DFT results

formula & symmetry & system & experiment & functional & remark & result \\
\hline
orthorhombic O3S3Y4 & Pnc2 & - & - & GGA-PBEsol & - & formation energy from the elements -2.71 eV per atom \\
α-GaHO2 & - & - & formation enthalpy -705.1 kJ/mol (powder, from solubility measurements and heat-capacity entropy) & MACE-MPA-0 (machine-learned potential) & - & formation energy from the elements -1.73 eV per atom \\
ZrSiO4 & - & (001) film, about 8 Å thick, with Se for the outermost O & - & LDA & - & E_vac − E_VBM 4.86 eV \\
trigonal ordered TiS1.5Se0.5 & P3m1 & neutral vacant Ti site (next to 6 S), 24 atoms/cell & - & LDA & doubtful: the average over energy may be far from the value at the Fermi level itself, and can even change the other way & near-Fermi-level density of states (DOS, window half-width ≈ 0.4 eV) 0.430 states/eV per atom \\
orthorhombic ordered Ge0.5Si0.5O2 & Pmn2_1 & (1 0 0) face, 5.6 Å thick layer & - & GGA-PBE & doubtful: it includes the strain energy of another functional's geometry & surface energy per unit area 0.65 J/m^2 \\
Co & Fm-3m & (110) surface, 3.7 Å film & - & GGA-PBE & - & near-Fermi-level density of states (DOS, window half-width ≈ 0.2 eV) 1.465 states/eV per atom; spin polarization near EF -79.93 %; largest local spin magnetic moment μ_spin 1.909 μB \\
rhombohedral BiSbTe3 & R3m & 2D form, 2 monolayers & - & PBE+D3(BJ) & - & mean distance to the closest neighbouring atom 3.051 Å; z_max − z_min of the atomic positions 17.55 Å; average interlayer spacing 10.09 Å \\
orthorhombic Ba5P4 & Pnma & (1 0 0) face, 8.3 Å thick layer & - & GGA-PBE & - & E_vac − E_VBM 2.12 eV \\
orthorhombic ordered Cd0.25Zn0.75Se0.5Te0.5 & Cmm2 & - & - & PET-OMAD-S+D3(BJ) (machine-learned potential) & - & formation energy from the elements -0.41 eV per atom \\
monoclinic CdO6V2 & C2/m & (0 1 0) face, 3.6 Å thick layer & - & SCAN & - & E_vac − E_CBM 4.76 eV \\
monoclinic Ge2N4Si & Cc & neutral native Ge interstitial, 28-atom supercell, elemental reference states & - & GGA-PBE & doubtful: it includes the strain energy of another functional's geometry & defect formation enthalpy ΔHf 8.60 eV \\
triclinic HfSSe3Sn & P1 & - & - & GGA-PBEsol & - & mean Se–neighbor distance (3 nearest neighbors) 2.697 Å \\